Within PBE+D3(BJ), a neutral S vacancy (site 1 of 2) in Ga3Se2S (Cm) (36-atom cell) is found to have an average nearest-neighbor outward relaxation at the defect site of -0.238 angstrom and a maximum atomic displacement in the host lattice of 0.418 angstrom.
Within PBE, In substituting for Cd in zinc-blende CdSe (F-43m) (1 in 16) (remark: doubtful) is found to have a net μ_spin per cell of 0.500 μ_B and a maximum site-projected spin moment of 0.089 μ_B.
A neutral Zn vacancy (V(Zn)) in wurtzite zinc telluride (Zn-rich chemical potentials, 36 atoms per supercell, biaxial ε_∥ = +1% in (0001)) was studied in PBE, where its defect formation energy equals 2.33 eV.
Within EAM (force field), a (1 0 0)-oriented CoFe surface (Cmmm) (5.6 Å thick film) is found to have a surface energy σ of 2.00 J/m2.
A neutral S vacancy (site 1 of 4) in NbW3S8 (Pmm2) (24-atom cell, from the pure elements) was studied in revPBE (remark: doubtful: it includes the strain energy of another functional's geometry), where its defect formation energy equals 3.06 eV.
A Cl atom occupying an O lattice site (Cl(O)) (5-fold site) in BaBe₃O₄ (P6̄2c) (substituted fraction x = 1/32) was studied in r2SCAN, where its net μ_spin per cell equals 1 μ_B and its maximum site-projected spin moment equals 0.036 μ_B.
Mo (molybdenum) (Im3̄m) was studied in PBEsol, where its volume equals 15.3 Å³/atom. When it is measured, the volume is 15.57 Å³/atom (diffraction).
Within EAM (force field), Co (cobalt) (Fm3̄m) is found to have a volume of 11.3 Å³/atom. Experiment gives it a volume of 11.17 Å³/atom (diffraction).
C substituting for N (next to 6 In) in ScInYN3 (P-3m1) (5.56% C) was studied in RPBE (remark: doubtful: the moment doesn't fit the electron count, so bands are partly filled on this k-mesh), where its net μ_spin per cell equals 0.880 μ_B and its maximum site-projected spin moment equals 0.191 μ_B.
Within r2SCAN+D3(BJ), a sheet of WMoS2Se2 (Cm) (1 layer) is found to have an effective mass of electrons of 0.42 m₀.
Within PBEsol, a (112̄0)-oriented surface of pilsenite (Bi₄Te₃) (R3̄m) (11.1 Å thick film) is found to have an E_vac − E_F of 4.29 eV.
Within PBE+D3(BJ), ordered W₀.₂₅Mo₀.₇₅Se₁.₅Te₀.₅ (P3m1) is found to have a lattice parameter a of 3.331 angstrom and a lattice constant c of 26.00 angstrom.
A neutral Se vacancy in 2H-WSe2 (P63/mmc) (under +0.8% of biaxial strain in the (0001) plane, 24-atom cell) was studied in PBE, where its theoretical largest E_g near the Fermi energy equals 0.458 eV and its theoretical occupied-unoccupied gap equals 0.458 eV. In the lab, undoped WSe2 (P63/mmc) shows a band gap of 1.2 eV (indirect).
a (112̄0)-oriented Ga₂AlP₂As surface (P3m1) (5.9 Å thick film) was studied in PBE, where its surface energy σ equals 0.77 J/m2.
Within PBEsol, a (101̄0)-oriented ordered Ta₀.₅Nb₀.₅C surface (P3̄m1) (10.8 Å thick film) is found to have a surface energy σ of 2.25 J/m2.
Within PET-OMAD-S (machine-learned potential), a (1 1 0)-oriented YSc₄N₅ surface (I4/mmm) (9.1 Å thick film) is found to have a surface energy σ of 1.17 J/m2.
InBi (indium bismuthide) (P4/nmm) was studied in PBE, where its average electron speed at the Fermi level equals 6.285 10⁵ m/s.
A (1 1 0)-oriented surface of BN (boron nitride) (F4̄3m) (6.4 Å thick film) was studied in PBEsol, where its theoretical minimum direct band gap equals 2.484 eV. When BN (hexagonal layered, P63/mmc) is measured, the smallest direct gap is 6.36 eV (film, 300 K, photocurrent excitation spectroscopy).
a (1 1 0)-oriented Cu₄OS surface (P4̄3m) (6.4 Å thick film) was studied in PBEsol, where its surface energy σ equals 0.66 J/m2.
a (112̄0)-oriented In₂AlNP₂ surface (P3m1) (7.7 Å thick film) was studied in RPBE, where its ionization energy equals 5.24 eV.
a (112̄0)-oriented ordered MgS₀.₅Te₀.₅ surface (P3m1) (10.7 Å thick film) was studied in HSE06, where its theoretical minimum direct band gap equals 3.256 eV.
Within PBE, InN (F-43m) is found to have an enthalpy of formation of 0.11 eV per atom. Experimentally, InN (P63mc) has a formation enthalpy of -4.2 kcal/mol (298 K).
a (1 0 0)-oriented TiNbO₄ surface (I4̄m2) (7.8 Å thick film) was studied in revPBE (remark: doubtful: it includes the strain energy of another functional's geometry), where its surface energy σ equals 0.46 J/m2.
ordered W₀.₂₅Mo₀.₇₅S₁.₅Se₀.₅ (Pm) was studied in PBE (remark: doubtful: it includes the strain energy of another functional's geometry), where its enthalpy of formation equals -0.82 eV per atom.
a (112̄0)-oriented ordered Mg₀.₂₅Zn₀.₇₅O surface (P3m1) (8.1 Å thick film) was studied in PBEsol, where its surface energy σ equals 1.15 J/m2.
NaBiF4 (R-3m) was studied in SevenNet-0 (machine-learned potential), where its lowest zone-center optical phonon frequency (negative if imaginary) equals 66.21 1/cm.
Within rev-vdW-DF2, ordered W₀.₅Mo₀.₅O₃ (Amm2) is found to have an enthalpy of formation of -2.14 eV per atom.
Neutral interstitial Si (Siᵢ) in Zr₃Ti₂Si₃ (P6₃/mcm) (32 atoms per supercell) was studied in PBEsol, where its electronic DOS in a window of about ±0.4 eV centered on the Fermi energy equals 0.595 states/eV per atom.
A C atom occupying a N lattice site (C(N)) (next to 6 Ti) in Ti₃CrN₄ (P4/mmm) (substituted fraction x = 1/16) was studied in PBEsol, where its electronic DOS in a window of about ±0.4 eV centered on the Fermi energy equals 0.434 states/eV per atom, its spin polarization around the Fermi energy equals 11.09 %, its net μ_spin per cell equals 8.765 μ_B and its maximum site-projected spin moment equals 1.913 μ_B.
A neutral S vacancy (V(S)) (site 1 of 6) in ordered Hg₀.₅Cd₀.₅S (Cm) (36 atoms per supercell) was studied in PBE, where its average nearest-neighbor outward relaxation at the defect site equals -0.093 angstrom and its maximum atomic displacement in the host lattice equals 0.751 angstrom.
Within PBEsol, a neutral Pt-on-Ge antisite (Pt(Ge)) in ordered Pt₂Ge₀.₅Si₀.₅ (C2/m) (24 atoms per supercell) is found to have an electronic DOS in a window of about ±0.4 eV centered on the Fermi energy of 0.402 states/eV per atom.
A Sb atom occupying a Pt lattice site (Sb(Pt)) in PtCuAsS₂ (Cmc2₁) (substituted fraction x = 1/6) was studied in PBEsol, where its substitutional energy equals 2.06 eV.